{"compound": "211 MAX phase V2AlC", "expt.": "formation enthalpy = -188.3 kJ/mol (298 K, from measured equilibrium temperature)", "method": "BEEF-vdW", "formation energy [eV atom⁻¹]": -0.5}
{"compound": "Cr4In", "space_group": "I4/m, no. 87", "method": "DFT-LDA", "remark": "not the ground state; doubtful", "electronic DOS in a window of about ±0.4 eV centered on the Fermi energy [states/eV per atom]": 0.800}
{"compound": "Ni3Cd", "space_group": "P63/mmc, no. 194", "method": "hybrid DFT (HSE06)", "remark": "doubtful: the cell isn't fully relaxed", "formation energy [eV atom⁻¹]": 0.0}
{"compound": "ordered ZrTe0.5Se0.5", "space_group": "Pmc21, no. 26", "method": "DFT (PBEsol)", "atomic volume [Å³ per atom]": 22}
{"compound": "ordered In0.5Ga0.5Se", "system": "atomically thin sheet, bilayer, parallel stacking, Se over Ga", "method": "r2SCAN+D3(BJ)", "length of lattice vector a [angstrom]": 3.878, "mean NN distance [angstrom]": 2.555, "height difference Δz between the highest and lowest atoms [angstrom]": 13.38, "center-to-center interlayer distance [angstrom]": 8.313}
{"compound": "Hf3Zr3PtPd", "space_group": "R3", "system": "1 + 1 superlattice", "method": "HSE12s", "atomic volume [Å³ per atom]": 20}
{"compound": "CdI2-type PdTe2", "expt.": "band gap = 0 eV (a metal, no gap)", "method": "HSEsol", "calculated bandgap [eV]": 0.0}
{"compound": "Hf2Al3", "space_group": "Fdd2, no. 43", "method": "BEEF-vdW", "formation energy [eV atom⁻¹]": -0.4}